{"formula": "C40 titanium disilicide(10-11)", "case": "terminated by Si over TiSi", "xc": "r2SCAN", "E_vac − EF [eV]": 4.27, "measured": "TiSi2 (Fddd): work function = 4.53 eV (photoemission in ultrahigh vacuum)"}
{"formula": "double perovskite Sr2DyNbO6", "case": "Dy-on-Sr antisite defect (Dy_Sr)", "xc": "r2SCAN with HSE06 band edges", "remark": "further charges may be stable", "number of unpaired spins in the +1 charge state (4f electrons not counted)": 0.00, "number of unpaired spins in the 0 charge state (4f electrons not counted)": 1}
{"formula": "Y4Rh3Zn", "sg": "Pmmm", "case": "(001) surface, ending in YRh over YRh and YZn and, on the other side, ending in YRh over YZn", "xc": "r2SCAN", "average surface energy [J m⁻²]": 1.36, "mean tensile surface stress averaged over in-plane directions [N/m]": 1.9}
{"formula": "orthorhombic InAl2N3(310)", "sg": "No. 36", "case": "terminated by InAlN2 over Al, from the bulk band edges", "xc": "HSE06", "CBM depth below vacuum [eV]": 2.93}
{"formula": "stannite CCdTS", "case": "Sn vacancy (V_Sn)", "xc": "r2SCAN with HSE06 band edges", "(+2/+1) double donor level above the valence band [eV]": 0.26, "(+2/+1) double donor level below the conduction band [eV]": 0.81}
{"formula": "trigonal SrRh2O6(0001)", "sg": "No. 162", "case": "terminated by a half-occupied layer of Sr over 3 O, from the bulk band edges", "xc": "r2SCAN", "IP [eV]": 3.63}
{"formula": "tetragonal Zr2Ir(110)", "sg": "No. 140", "case": "terminated by 2 Zr over Zr", "xc": "r2SCAN", "E_vac − EF [eV]": 3.40}
{"formula": "potassium fluoride (KF)", "case": "migration of the F vacancy, rock-salt, singly positive", "xc": "RPA+ on r2SCAN's orbitals", "activation energy for one nearest-neighbor hop (3.76 Å) [eV]": 0.73}
{"formula": "tetragonal Hf3GeO8", "sg": "No. 121", "case": "Tb incorporated on the Hf sublattice (Tb_Hf), Wyckoff position 2a (0, 0, 0)", "xc": "HSE06", "remark": "further charges may be stable; 4f levels left out", "(+1/−1) transition level above the valence band [eV]": 0.47, "(+1/−1) transition level below the conduction band [eV]": 5.91}
{"formula": "monoclinic Pr(SO4)Cl(100)", "sg": "No. 14", "case": "terminated by a half-occupied layer of O over SO", "xc": "r2SCAN", "remark": "4f levels left out", "E − E_VBM of occupied surface states [eV]": 0.14, "tensile surface stress τ averaged over in-plane directions [N/m]": 0.7}
{"formula": "hexagonal Rb2ThF6", "sg": "No. 189", "case": "Y incorporated on the Th sublattice (Y_Th), optimal growth conditions for forming the defect", "xc": "r2SCAN with HSE06 band edges", "remark": "further charges may be stable", "defect formation energy E^f for a mid-gap Fermi level [eV]": -1.15}
{"formula": "cubic ordered InSb0.25As0.75(111)", "sg": "No. 215", "case": "terminated by a half-occupied layer of In over In and, on the other side, terminated by a half-occupied layer of In over SbAs3", "xc": "r2SCAN+rVV10", "average surface energy [J m⁻²]": 0.84, "mean tensile surface stress averaged over in-plane directions [N/m]": 0.9}
{"formula": "c-boron nitride", "case": "Si incorporated on the N sublattice (Si_N)", "xc": "DD-RSH-CAM", "zero-phonon line (ZPL) for electron capture at q = 0 [eV]": 3.24, "Franck-Condon shift dFC for capture of an electron by a center of charge 0 [eV]": 0.71, "mean phonon energy Eph for capture of an electron by the 0 charge state [meV]": 137, "Huang–Rhys factor S (lower bound, electron capture, q = 0)": 5.2, "classical activation energy for non-radiative electron capture by a centre of charge 0 [eV]": 2.26, "Eem (radiative e⁻ capture, initial charge 0) [eV]": 2.53}
{"formula": "diamond (carbon)", "case": "lattice vacancy (V_C), optimal growth conditions for forming the defect", "xc": "r2SCAN with HSE06 band edges", "defect formation energy E^f for a mid-gap Fermi level [eV]": 5.93}
{"formula": "α-beryllium dichloride", "case": "Sc incorporated on the Be sublattice (Sc_Be)", "xc": "r2SCAN+rVV10 with HSE06 band edges", "emission FWHM at 300 K for hole capture in charge state 0 [eV]": 0.45}
{"formula": "tetragonal ordered CaMgGe0.5Si0.5", "sg": "No. 99", "case": "Ge vacancy (V_Ge)", "xc": "HSE06", "remark": "further charges may be stable", "(+2/+1) double donor level above the valence band [eV]": 0.45, "(+2/+1) double donor level below the conduction band [eV]": 0.04, "(+1/0) donor level above the valence band [eV]": 0.48, "(+1/0) donor level below the conduction band [eV]": 0.01}